When Sc<sub>2</sub>ZrIn (space group Pmmm, no. 47) is calculated with PET-OMat-S (machine-learned potential), the cell volume per atom is 23.2 Å³/atom. We ran r2SCAN+D4 on wurtz-stannite Ag<sub>2</sub>ZnSiS<sub>4</sub> (-2% biaxial strain in the (001) plane) and found that its theoretical direct gap E<sub>g</sub>,dir is 1.877 eV. In experiments on unstrained Ag2ZnSiS4 (Pc), the optical gap is 3.28 eV (at an unstated temperature, by diffuse reflectance spectroscopy). When CoCN2 (space group P63/mmc) (-3% biaxial strain in the (0001) plane) is calculated with PET-OMAD-S (machine-learned potential), the cell volume per atom is 8.2 Å³/atom. When Sn<sub>2</sub>Ge<sub>2</sub>SSe<sub>3</sub> (space group Pm, no. 6) (+2% biaxial strain in the (001) plane) is calculated with rVV10, the strain-induced change in total energy is 4.707 meV per atom and the average of the two in-plane principal stresses (tension taken as positive) is 1.358 GPa. When CaTlInBr<sub>2</sub>Cl<sub>2</sub> (space group Cm, no. 8) is calculated with optPBE-vdW, the cell volume per atom is 32.4 Å³/atom. When NbPb2CGe2 (space group I-4m2) is calculated with SevenNet-0 (machine-learned potential) (remark: without LO-TO splitting), the maximum zone-center phonon frequency (no LO-TO splitting) is 450 cm⁻¹. We ran GAM on SrCu<sub>2</sub>Se<sub>2</sub> (space group P-3m1, no. 164) and found that its directionally averaged hole effective mass (harmonic mean) is 0.311 m_0. We ran DFT (PBEsol) on In<sub>7</sub>PAs<sub>4</sub>Sb<sub>2</sub> (space group R3m, no. 160) and found that its lowest zone-center optical phonon frequency (negative if imaginary) is 21.48 cm⁻¹, its isotropic average of the lattice thermal conductivity tensor at 300 K is 8.356 W/(m·K), its κ<sub>L</sub> perpendicular to c at 300 K is 9.020 W/(m·K) and its κ<sub>l</sub>,avg (300 K, no isotope scattering) is 8.379 W/(m·K). We ran r2SCAN meta-GGA on Cd<sub>4</sub>ZnS<sub>4</sub>Se (space group R3m, no. 160) (+3.6% biaxial strain in the (0001) plane, other dimensions held) and found that its static k value is 10.5. When Sc<sub>2</sub>SbSe (space group R-3m, no. 166) is calculated with DFT (PBEsol), the lowest zone-center optical phonon frequency (negative if imaginary) is 143.6 cm⁻¹. When LaZrGe (space group P4/nmm) is calculated with HSE06 hybrid DFT, the lowest zone-center optical phonon frequency (negative if imaginary) is 77.78 cm⁻¹. We ran MS1 on MnFe<sub>2</sub>Al<sub>3</sub> (space group Cmmm, no. 65) and found that its magnetization M is 0.00 μB/atom. We ran r2SCAN meta-GGA on Li<sub>2</sub>CdF<sub>6</sub> (space group Fm-3m, no. 225) (remark: doubtful: a missing or small moment may come from starting with too little spin, or none) and found that its density of states within about 0.2 eV of the Fermi energy is 0.711 states/eV per atom. When TaWTi (space group Amm2, no. 38) is calculated with EAM (force field) (remark: without LO-TO splitting), the maximum zone-center phonon frequency (no LO-TO splitting) is 288 cm⁻¹. When CaLa<sub>2</sub>TiO<sub>6</sub> (space group C2/m, no. 12) is calculated with r2SCAN meta-GGA, the heat of formation is -3.61 eV per atom. When Ba2SbH (space group P4/nmm) is calculated with DFT (PBEsol), the lowest zone-center optical phonon frequency (negative if imaginary) is 47.30 cm⁻¹. When Ti<sub>4</sub>Cu<sub>3</sub>Hg (space group I4/mmm, no. 139) is calculated with BEEF-vdW, the cell volume per atom is 15.7 Å³/atom. We ran DFT (PBEsol) on In<sub>2</sub>Te<sub>3</sub> (space group I4<sub>1</sub>md, no. 109) and found that its theoretical E<sub>gap</sub> is 1.19 eV. Experimentally, In2Te3 (α, F-43m) has a band gap of 1.2 eV (0 K). When Ta<sub>4</sub>Pd (space group I4/mmm, no. 139) is calculated with r2SCAN meta-GGA, the density is 15.85 g/cm^3, the average nearest-neighbor distance ⟨d<sub>NN</sub>⟩ is 2.824 Å, the cell length a is 3.286 Å, the cell parameter along the c axis is 16.11 Å and the ⟨d⟩ from the Ta site to its 14 NNs is 3.016 Å. When InSbF<sub>6</sub> (space group C2/m, no. 12) (+2.25% shear strain between [100] and [010]) is calculated with PBEsol+D3(BJ) (remark: doubtful: the cells may differ in a second way, such as a distortion that only some of them made, so their differences needn't come from the stated change), the theoretical direct gap E<sub>g</sub>,dir is 3.489 eV. When SnSi<sub>2</sub>C (space group R3m, no. 160) is calculated with HSE03, the theoretical E<sub>gap</sub> is 0.19 eV. We ran r2SCAN meta-GGA on scheelite-type SrZnF<sub>4</sub> (remark: without LO-TO splitting) and found that its maximum zone-center phonon frequency (no LO-TO splitting) is 478 cm⁻¹. We ran r2SCAN meta-GGA on Rh<sub>2</sub>Fe<sub>3</sub> (space group I4/mmm, no. 139) and found that its magnetization M is 2.30 μB/atom. Experimentally, Fe0.6Rh0.4 (alloy) has a saturation moment per atom of 2.26 μB (0 K). When InB<sub>4</sub>PSbAs<sub>3</sub> (space group P1, no. 1) is calculated with DFT (PBEsol), the heat of formation is 0.13 eV per atom.